{"compound": "trigonal Mo1 Nb1 Se1 Te3", "space_group": "P3m1", "system": "+3% biaxial strain in the (0001) plane", "method": "rMGGAC", "calculated band gap [eV]": 0.00}
{"compound": "trigonal Na1 S1 Tl1", "space_group": "P3m1", "method": "DFT (PBEsol)", "hole mass (harmonic mean over directions) [m_e]": 0.768, "shear modulus (Hill average) [GPa]": 8.18, "Young's modulus (Hill average) [GPa]": 21.32, "elastic constant C11 [GPa]": 34.10, "elastic constant C12 [GPa]": 12.16}
{"compound": "hexagonal Ag1 Cu5", "space_group": "P-6m2", "method": "DFT (PBEsol)", "Drude plasma energy (mean over directions) [eV]": 8.456, "Drude plasma energy (in the basal plane) [eV]": 8.527, "Drude plasma energy (along c) [eV]": 8.312, "resistivity times mean free path, ρλ (mean over directions) [10⁻¹⁶ Ω m²]": 7.211, "resistivity times mean free path, ρλ (in the basal plane) [10⁻¹⁶ Ω m²]": 6.878, "resistivity times mean free path, ρλ (along c) [10⁻¹⁶ Ω m²]": 7.984}
{"compound": "hexagonal Hf1 Zr2", "space_group": "P6/mmm", "method": "HSE03", "density of states within about 0.2 eV of the Fermi level [states/eV per atom]": 0.568, "mean Fermi velocity [10⁵ m/s]": 3.545}
{"compound": "orthorhombic Ge1 O4 Ti1", "space_group": "Cmmm", "system": "on the lattice of GeSiO4", "method": "HSEsol", "calculated band gap [eV]": 3.14}
{"compound": "orthorhombic Al6 Cd2 W3 Zn1", "space_group": "Fmmm", "method": "PET-OMat-S (machine-learned potential)", "transverse speed of sound in a polycrystal [km/s]": 3.300, "elastic Debye temperature [K]": 430.3}
{"compound": "tetragonal Hf4 Rh1 Zr1", "space_group": "P4/mmm", "method": "r2SCAN meta-GGA", "resistivity at 300 K [μΩ cm]": 48.9}
{"compound": "rhombohedral ordered Cd0.75Hg0.25S0.5Se0.5", "space_group": "R3m", "system": "+2% biaxial strain in the (10-10) plane", "method": "HSE06 hybrid DFT", "lowest optical phonon at the zone centre (negative if imaginary) [cm⁻¹]": 26.13}
{"compound": "monoclinic ordered WS1.2Se0.8", "space_group": "Cm", "method": "r²SCAN+D3(BJ)", "formation energy [eV/atom]": -0.84}
{"compound": "tetragonal B1 Co2 Ge1 Lu1", "space_group": "I4mm", "system": "on the lattice of LaCo2BGe", "method": "r2SCAN meta-GGA", "resistivity at 300 K [μΩ cm]": 38.9}
{"compound": "monoclinic Cd1 Cu2 Se1 Sn1 Te3", "space_group": "Cm", "system": "-1.5% uniaxial strain along [010]", "method": "HISS", "calculated smallest direct gap [eV]": 1.113, "energy relative to the unstrained cell [meV/atom]": 1.315, "uniaxial stress, positive in tension [GPa]": -0.973}
{"compound": "half-Heusler LiMgP", "experiment": "optical gap 2.43 eV (taken as a direct gap, at an unstated temperature)", "method": "rSCAN", "calculated band gap [eV]": 1.89}